In experiments on PtAl (P213), the formation enthalpy is -199.9 kJ/mol (quoted from the de Boer and Pretorius compilations). With DFT (PBE), we obtain for B2 PtAl a ΔEf of -0.92 eV per atom.